How well do first-principles methods describe rock-salt RbF (Fm-3m)?

Electronic dielectric constant. Calculations give 2.05 with r2SCAN with independent particles and HSE06's gap, on the r2SCAN structure, 2.23 with LDA, 2.14 with r2SCAN with independent particles and r2SCAN's gap, on the r2SCAN structure, 2.04 with r²SCAN, 2.04 with r2SCAN, on the r2SCAN+D4 structure, 2.09 with PBE+D3, 1.978 with revPBE, 2.03 with revPBE+D3, 2.05 with r2SCAN+D3, 2.01 with r2SCANh, 2.143 with PBEsol, 1.97 with PBE0, 1.97 with HSE06 and 2.06 with PBE. Experiment gives 1.93, 1.9 (NaCl type, infrared reflectivity oscillator fit) and 1.94 (low temperature).

LO phonon. Calculations give 263 cm⁻¹ with HSE06, 265 cm⁻¹ with PBEsol, 252 cm⁻¹ with PBE, 276 cm⁻¹ with r2SCANh, 247 cm⁻¹ with BLYP, 236 cm⁻¹ with revPBE, 263 cm⁻¹ with PBE0, 275 cm⁻¹ with r2SCAN+D4, 281 cm⁻¹ with r2SCAN+rVV10, 278 cm⁻¹ with r2SCAN+D3, 274 cm⁻¹ with HSEsol, 286 cm⁻¹ with LDA, 255 cm⁻¹ with revPBE+D3 and 271 cm⁻¹ with r²SCAN. In the lab it is 286 cm⁻¹ (infrared reflectivity oscillator fit) and 289 cm⁻¹ (rock salt).

Poisson's ratio. Calculations give 0.298 with r²SCAN, 0.286 with SevenNet-0 (machine-learned potential), 0.303 with SCAN, 0.288 with vdW-DF3-opt2, 0.296 with HSE06+D3, 0.286 with PBEsol, 0.264 with BEEF-vdW, 0.299 with r2SCANh, 0.311 with LDA, 0.272 with B3LYP, 0.279 with HSE06, 0.281 with PBE0, 0.26 with AM05 and 0.294 with rVV10. In the lab it is 0.276 (298.15 K).